{"compound": "TlGe₃SbTe₅", "space_group": "Cm, no. 8", "system": "neutral Sb_Te center (site 1 of 5), 30-atom supercell, referenced to the pure elements", "method": "PBEsol", "ΔE_f [eV]": 0.70}
{"compound": "Mn₄IrCoSi₂", "space_group": "P4̄m2, no. 115", "system": "Pt_Ir center, 1 in every 4 substituted", "method": "GAM", "remark": "doubtful", "density of states within about 0.4 eV of the Fermi energy [states/eV per atom]": 0.855, "degree of spin polarisation around E_F [%]": -4.48, "total magnetic moment per cell [μB]": 33.97, "highest spin moment of any atom [μB]": 3.155}
{"compound": "YInO₃ (yttrium indium oxide)", "space_group": "P6₃cm, no. 185", "system": "Ba_Y center (site 2 of 2), 1 in every 6 substituted", "method": "TASK", "computed maximum gap around the Fermi energy [eV]": 3.434, "computed E_LUMO − E_HOMO [eV]": 0.000, "measured": "undoped YInO3 (P63cm): band gap = 3.8 eV (powder, diffuse reflectance edge)"}
{"compound": "WRu₂Al", "space_group": "P4/mmm, no. 123", "method": "PBEsol+DMFT", "largest persistent d-electron local moment in the paramagnet [μB]": 0.050, "largest instantaneous d-shell magnetic moment [μB]": 1.462, "m*/m_band": 1.073}
{"compound": "HfSn₂S₄Se₂", "space_group": "C2/m, no. 12", "system": "free-standing 2D crystal, 3-layer", "method": "r²SCAN+D3(BJ)", "average distance from each atom to its closest neighbor [Å]": 2.595, "out-of-plane distance between the outermost atoms [Å]": 15.44, "mean interlayer d-spacing [Å]": 6.090}
{"compound": "RhCoCuAl₃", "space_group": "Amm2, no. 38", "system": "(010) surface plane, t_film = 10.4 Å", "method": "PBEsol", "density of states within about 0.2 eV of the Fermi energy [states/eV per atom]": 0.513}
{"compound": "Cs₂Al₂P₂S", "space_group": "C2/m, no. 12", "system": "(010) surface plane, t_film = 5.9 Å", "method": "HSE06", "computed band gap [eV]": 2.10}
{"compound": "CoSeBr", "space_group": "C2/m, no. 12", "system": "free-standing 2D crystal, 3-layer", "method": "r²SCAN+rVV10", "remark": "doubtful", "CBM effective mass [m_0]": 0.45}